Computed values

- TaCs₃Te₄ (space group No. 217): PBE volume 50.7 A^3/atom
- HfZrO2S2 (space group R-3m): HSE06 theoretical smallest direct band-gap energy E_g,dir 2.50 eV
- Ni₂Ca₃Ge₇ (space group No. 65): r2SCAN net magnetic moment μ 0.00 μ_B/atom
- PbZrLi (space group No. 194): r2SCAN ΔH_f -0.36 eV per atom
- VTiS₂ (space group No. 164): PBE maximum local magnetic moment 0.81 μB, magnetization 0.00 T, spin polarization ratio at the Fermi energy (absolute value) 0.0 %, min(E_non-FM) − E_FM -10 meV per magnetic atom
- SrSeS (space group No. 46): r²SCAN+rVV10 net magnetic moment μ 0.00 μ_B/atom
- MnNi₂Mg₂F₁₀ (space group No. 136): r²SCAN+U volume 11.4 A^3/atom
- Mg₂SiO₄ (magnesium orthosilicate) (space group No. 164): HSE06 theoretical band gap 6.67 eV [experiment: Mg2SiO4 (Pnma): optical gap = 8.4 eV (optical absorption and reflectivity)]
- ordered Zr₀.₅Ti₀.₅B₂ (space group No. 191): r2SCAN theoretical band gap 0.00 eV
- MnFeF6 (space group P-1): r²SCAN+U spin polarisation of the current along its most favourable direction 0.0 %, largest altermagnetic splitting between spin-up and spin-down bands 0.00 eV, mean altermagnetic band splitting 0.000 eV
- Mo₂KO₆ (space group No. 59): r2SCAN mass density 4.53 g/cm³, energy relative to the most stable decomposition products 105 meV atom⁻¹, atomization energy per atom 5.33 eV per atom, density of states at the Fermi level 0.12 per eV per atom
- Sn₆Fe₆Sc (space group No. 191): PBE ΔH_f -0.10 eV per atom
- Mn2OSe (space group Pna21): r2SCAN net magnetic moment μ 0.00 μ_B/atom
- TaAlSrO₅ (space group No. 15): DD-r²SCANH with spin-orbit coupling theoretical band gap 6.82 eV
- CdMgLi₂As₂ (space group No. 115): r²SCANh volume 20.0 A^3/atom
- Ti₃SbN (space group No. 63): r2SCAN shear modulus 63 GPa, modulus of elasticity 166 GPa
- Pt₂LiSe₃ (space group No. 166): r2SCAN volume 22.2 A^3/atom
- Hf2GeN2S2 (space group R-3m): PBE mass density 7.77 g/cm³, atomization energy per atom 5.98 eV per atom
- MgCoH3 (space group R-3c): r2SCAN maximum local magnetic moment 1.19 μB, magnetization 0.00 T, min(E_non-FM) − E_FM -217 meV per magnetic atom
- NaLiBa2F6 (space group R-3): HSE06 theoretical smallest direct band-gap energy E_g,dir 8.91 eV
- TlClO₂ (space group No. 113): HSE06 theoretical band gap 2.63 eV
- CdGd₂Sb₄ (space group No. 115): r2SCAN K_0 59 GPa
- Cu2O(SO4) (space group C2/m): r²SCAN+D4 net magnetic moment μ 0.00 μ_B/atom [experiment: CuS0.5O2.5 (alloy, C2/m): saturation moment per atom = 0.0575 μB (along b, 1.5 K, neutron diffraction)]
- PbBa (space group No. 63): r2SCAN K_0 27 GPa